DFT results

Within r²SCAN, Rb₂InGaAs₂O (No. 8) (under 4 GPa) is found to have a m_h* (harmonic average over directions) of 0.514 m_0.
Ca₃GeO (No. 74) (uniaxial [010] strain of +2.25%, laterally clamped) was studied in MS-PBEl, where its calculated lowest direct bandgap equals 0.285 eV. In the lab, unstrained Ca3GeO (Imma) shows a band gap of 0.8 eV (powder, diffuse reflectance).